Simulation summary

r2SCAN run on MoNi₃ intermetallic (Pmmm, no. 47) finished: average volume per atom = 11.7 Å³ per atom [experiment: MoNi3 (Pmmn): volume 11.90 Å³/atom (diffraction)]
GW (G0W0@HSE06) run on Cs2AgIrCl6 (P-3m1) finished: calculated band-gap energy = 4.73 eV
HSE06 run on BaGaAlSe4 (P4/nbm), +1.5% biaxial strain in the (001) plane finished: calculated band-gap energy = 2.95 eV
PBEsol run on CaAuSb (P63mc) finished: electronic DOS in a window of about ±0.2 eV centered on the Fermi energy = 0.062 states/eV per atom, Voigt–Reuss–Hill shear modulus = 32.68 GPa, Young's modulus (Voigt–Reuss–Hill average) = 83.77 GPa, elastic constant C11 = 131.9 GPa, elastic constant C12 = 72.14 GPa, elastic constant C13 = 39.11 GPa
PET-MAD-S 1.6 (machine-learned potential) run on lead cadmium tin sulfide (Pb₂CdSn₂S₅) (R-3m, no. 166), +1.5% biaxial strain parallel to (0001) finished: E_strained − E_unstrained = 2.743 meV atom⁻¹, average of the two in-plane principal stresses (tension taken as positive) = 1.183 GPa
PBEsol run on w-BN (P63mc), +1% biaxial strain in the (11-20) plane finished: average volume per atom = 6.0 Å³ per atom [experiment: unstrained BN (F-43m): volume 5.91 Å³/atom (diffraction)]
GFN1-xTB (tight binding) run on GaAl₆P₄As₃ (R3m, no. 160), -2% biaxial strain parallel to (11-20) finished: average volume per atom = 21.1 Å³ per atom
HSE06+D3(BJ) run on Al₄Se₃S₃ (Cm, no. 8), -0.5% uniaxial strain parallel to [001] finished: calculated Eg^dir = 2.315 eV, E_strained − E_unstrained = 0.180 meV atom⁻¹, uniaxial stress (+ tensile, − compressive) = -0.569 GPa
PET-MAD-S 1.6 (machine-learned potential) run on calcium zirconium hydride (CaZrH₆) (Fm-3m, no. 225) finished: average volume per atom = 18.1 Å³ per atom
PBEsol run on Rb2HgSe (Fm-3m) finished: elastic constant C44 = 13.30 GPa, ν_VRH = 0.265, polycrystalline P-wave velocity = 2.379 km s⁻¹, aggregate shear-wave velocity VS = 1.345 km s⁻¹, Debye temperature from elastic constants = 137.8 K
GFN1-xTB (tight binding) run on BAl3P2As2 (Pmm2) finished: B0 = 83 GPa
LDA run on titanium nitride (P6₃/mmc, no. 194), initial structure: NiAs type finished: average volume per atom = 9.4 Å³ per atom [experiment: TiN (Fm-3m): volume 9.51 Å³/atom (diffraction)]
r2SCAN run on CdZn₂HgSe₃Te (Cm, no. 8) finished: crystal density = 6.145 g/cm3, average nearest-neighbour interatomic distance = 2.540 Å, lattice parameter a = 15.78 Å, b-axis lattice constant = 4.225 Å, cell parameter along the c axis = 7.383 Å, β angle of the conventional unit cell = 117.4 °
rVV10 run on TaS2 (R-3m) finished: electronic DOS in a window of about ±0.4 eV centered on the Fermi energy = 0.489 states/eV per atom, maximum phonon frequency at Γ (simulation cell) = 361.2 1/cm
PBEsol run on CsYTlInI₆ (R3, no. 146) finished: aggregate shear-wave velocity VS = 0.669 km s⁻¹, Debye temperature from elastic constants = 62.59 K
r2SCAN run on A15 V₃Sn, +1% biaxial strain parallel to (001) (remark: without LO-TO splitting) finished: highest-frequency Γ mode without LO–TO splitting = 265 1/cm
r2SCAN run on La5YAu4Li2 (I4mm) finished: electronic DOS in a window of about ±0.4 eV centered on the Fermi energy = 0.918 states/eV per atom
HSE06 run on gold chromium sulfide (AuCrS₂) (R-3m, no. 166) finished: highest spin moment of any atom = 2.967 Bohr magnetons
HSE06 run on Nb3MoRu2 (Cmmm), +1.5% biaxial strain in the (001) plane, other dimensions held finished: calculated band-gap energy = 0.00 eV
r2SCAN run on B19 TiPt, -2% biaxial strain parallel to (001) finished: average volume per atom = 15.0 Å³ per atom [experiment: unstrained TiPt (Pm-3m): volume 16.26 Å³/atom (diffraction)]
PBEsol run on barium titanium nitride (BaTiN₂) (I-42d, no. 122), at 5 gigapascals finished: εs = 20.0
HSE06 run on Sc₃Ir₂Ga intermetallic (P4/mmm, no. 123) finished: elastic constant C44 = 99.03 GPa, ν_VRH = 0.274, polycrystalline P-wave velocity = 4.944 km s⁻¹, aggregate shear-wave velocity VS = 2.759 km s⁻¹, Debye temperature from elastic constants = 354.4 K
PBEsol run on Nb₂Pt intermetallic (I4/mcm, no. 140), in the unit cell of Nb₂Co finished: calculated band-gap energy = 0.00 eV [experiment: unstrained Nb2Pt (P42/mnm): band gap 0 eV (a metal, no gap)]
PBEsol run on KRbNaBiF₆ (F-43m, no. 216) (remark: without LO-TO splitting) finished: highest-frequency Γ mode without LO–TO splitting = 481 1/cm
r2SCAN run on Ca2RuZn6 (P-3m1) finished: resistivity ρ at 300 K = 38.1 uOhm cm
BLYP run on LuCuO2 (R-3m), +2% biaxial strain in the (10-10) plane finished: average volume per atom = 15.9 Å³ per atom
PET-OMat-S (machine-learned potential) run on MgSc₂Pd₃ intermetallic (P4/mmm, no. 123) finished: B0 = 98 GPa
PET-OMAD-S+D3(BJ) (machine-learned potential) run on Ga₄NP₂As (I-42m, no. 121) finished: lowest zone-center optical phonon frequency (negative if imaginary) = 90.36 1/cm
r2SCAN run on Cu₂TlBSe₄ (I-4, no. 82) finished: calculated Eg^dir = 0.225 eV
HSE06 run on K3InI4 (I4/mmm), +3% uniaxial strain along [100], other dimensions held finished: calculated band-gap energy = 2.95 eV
PBEsol run on BaLaZn4 (P6/mmm) finished: formation energy = -0.26 eV per atom
PET-OMat-S (machine-learned potential) run on Pb₄SSe₂Te (R3m, no. 160), +1.5% biaxial strain parallel to (11-20) finished: E_strained − E_unstrained = 2.525 meV atom⁻¹, average of the two in-plane principal stresses (tension taken as positive) = 0.792 GPa